Calculated properties

Formula & Space group & System & Theory & Remark & Result & experimental value \\
\hline
HfTi2Zn2Al2 & C2/m & - & rev-vdW-DF2 & doubtful: the average over energy may be far from the value at the Fermi level itself, and can even change the other way & DOS within ~0.4 eV of EF 0.764 states/eV per atom & - \\
ordered Zr0.5Ti0.5Ag4 & C2/m, No. 12 & - & PBEsol & - & DOS within ~0.2 eV of EF 0.497 states/eV per atom; G_VRH 39.23 GPa; VRH-averaged elastic modulus E 106.4 GPa; Poisson's ratio νH in the Hill approximation 0.356; polycrystalline P-wave velocity 4.233 km/s; polycrystalline transverse sound velocity 2.001 km/s & - \\
FeCuAl & P4/nmm & spins 90° spiral & WC & - & calculated bandgap 0.00 eV & - \\
YbFCl & P4/nmm, No. 129 & - & PBEsol & doubtful: two programs disagree under PBEsol & average volume per atom 15.3 Å^3/atom & - \\
BaMg2P2 & I4/mmm & - & HSE06 & - & calculated minimum direct band gap 1.961 eV; harmonic mean of the directional hole effective masses 0.509 m0 & - \\
CuAg2Sn4 & C2/m, No. 12 & - & optPBE-vdW & - & formation energy from the elements 0.03 eV atom⁻¹ & - \\
beta-Ga2Se3 & Cc & +3.6% shear strain between [100] and [010] & PBEsol & - & calculated minimum direct band gap 1.052 eV & unstrained Ga2Se3 (β, Cc): band gap = 1.98 eV (300 K, electrical) \\
Ca2ZnNSb & P21/m, No. 11 & (100) plane strained biaxially by -1% & HSE06 & - & calculated bandgap 0.79 eV & - \\
CuMnO2 & P-1, No. 2 & (001)-plane biaxial strain: +2%, cell clamped out of plane & LDA & - & total magnetic moment per atom 0.00 μB per atom & - \\
NbVRh6 & P-6m2, No. 187 & - & MACE-MPA-0 (machine-learned potential) & without LO-TO splitting & highest-frequency Γ mode without LO–TO splitting 221 1/cm & - \\
YbPt & Pm-3m & - & rVV10 & - & average volume per atom 21.2 Å^3/atom & YbPt (Pnma): volume = 20.63 Å³/atom (diffraction) \\
NpAl3 & Pm-3m, No. 221 & - & LDA+SOC & not the ground state & total magnetic moment per atom 0.79 μB per atom & - \\